GaAlN$_2$ (space group No. 129), at 10 GPa | SCAN | volume: 8.5 Å³/atom
CaAg4P2 (space group Cmmm), -1.6% biaxial strain in the (001) plane | PET-MAD-S 1.6 (machine-learned potential) (remark: without LO-TO splitting) | top optical phonon: 373 cm-1
Co$_2$ZnSn (space group No. 225), (110) in-plane biaxial strain of +0.8% | r²SCAN | density: 9.402 g/cm³ | mean distance to the nearest neighbour: 2.574 Å | shortest distance from Co to its first shell of neighbours: 2.572 Å | longest distance from Co to its first shell of neighbours: 2.603 Å | strain normal to the (110) plane: -0.577 %
LaYBi$_2$ (space group No. 166), (10$\bar{1}$0) in-plane biaxial strain of -0.5% | r²SCAN | lowest optical phonon at the zone centre (negative if imaginary): 83.42 cm⁻¹
BaFeO3 (space group Pm-3m), -1.5% biaxial strain in the (001) plane | r²SCAN | volume: 12.1 Å³/atom; vs measured: unstrained BaFeO3 (R3m): volume 13.08 Å³/atom (293 K, diffraction)
RbPtO$_6$Cl (space group No. 149), uniaxial ε_[0001] = +1%, ε$_⊥$ = 0 | r²SCAN (remark: without LO-TO splitting) | top optical phonon: 748 cm-1
Bi$_2$S$_3$ (space group No. 167), +1.6% strain applied along the [0001] axis | GGA-PBEsol | lowest optical phonon at the zone centre (negative if imaginary): 43.35 cm⁻¹
SrCaN$_4$ (space group No. 5), uniaxial ε_[010] = +2%, ε$_⊥$ = 0 | r²SCAN | lowest optical phonon at the zone centre (negative if imaginary): 142.2 cm⁻¹
HfTiMoPd (space group P4mm) | HSE | computed band gap: 0.00 eV
ZnHfN2 (space group P3m1) | HSE (remark: without LO-TO splitting) | top optical phonon: 712 cm-1
L12 Ag$_3$In, +1% strain applied along the [111] axis | r²SCAN (remark: doubtful: the k-mesh, or the interpolation on it, may be too coarse) | energy relative to the unstrained cell: -0.061 meV/atom | uniaxial stress, positive in tension: 0.292 GPa
CsAg3Se2 (space group P-3m1) | r²SCAN | hole mass (harmonic mean over directions): 0.601 m_e
2H-NbS2 (space group P63/mmc), +3% uniaxial strain along [11-20] | HSE06+D3(BJ) | lowest optical phonon at the zone centre (negative if imaginary): 44.18 cm⁻¹
Hg$_2$GeTe$_4$ (space group No. 82), +2.25% shear, axes [001] and [100] | GGA-PBEsol | energy relative to the unstrained cell: 0.917 meV/atom | shear stress: 0.416 GPa
ScTiCo4 (space group F-43m) | GGA-PBEsol | lowest optical phonon at the zone centre (negative if imaginary): 107.1 cm⁻¹ | electron-phonon coupling constant λ: 0.352 | electrons' mean free path at 300 K: 2.748 nm
β-SrAl$_2$O$_4$ (space group No. 182) | r²SCAN (remark: doubtful) | hole mass (harmonic mean over directions): 2.088 m_e